Calculations on PtNi$_3$ [C2/m, #12] (uniaxial strain ∥ [010]: -1%) with MEAM (force field) yield an atomic volume of 12.1 Å³ per atom.
Calculations on NbWTi2O8 [Cm] (+0.5% biaxial strain in the (001) plane) with PBEsol yield an atomic volume of 12.4 Å³ per atom.
With PBEsol, we obtain for Hg$_3$STe$_2$ [P3m1, #156] (uniaxial strain ∥ [0001]: -0.75%) an atomic volume of 31.4 Å³ per atom.
Calculations on CaSnCl$_4$ [P4/nmm, #129] with rev-vdW-DF2 yield an atomic volume of 25.6 Å³ per atom.
Calculations on MgZn$_2$N$_2$ [P$\bar{3}$m1, #164] with r²SCAN yield an atomic volume of 10.9 Å³ per atom.
With SevenNet-l3i5 (machine-learned potential), we obtain for Si2CGe [Cm] (remark: doubtful: it relaxed to a cell whose proportions differ from the given one's by over 8%) an atomic volume of 15.4 Å³ per atom.
With LDA, we obtain for w-boron nitride [P6$_3$mc, #186] an atomic volume of 5.8 Å³ per atom. Experiment gives BN (F-43m) a volume of 5.91 Å³/atom (diffraction).
With rSCAN, we obtain for Nb$_4$TaC$_2$N$_3$ [P$\bar{6}$m2, #187] an atomic volume of 11.2 Å³ per atom.